At the SCAN level, C15 TaV2 (space group Fd-3m) shows a unit-cell parameter a of 7.064 angstrom. In experiments on it, a = 7.16 Å (MgCu2 type, neutron diffraction).
According to DFT (PBE), Ca4LaO(BO3)3 (space group Cm) has a unit-cell parameter a of 8.206 angstrom, a b of 16.208 angstrom, a unit-cell parameter c of 3.655 angstrom and a β angle of 101.43 degrees. In the lab, Ca4LaO(BO3)3 (Cm) shows a = 8.168, b = 16.081, c = 3.63 Å (X-ray diffraction, on the paper's own axes).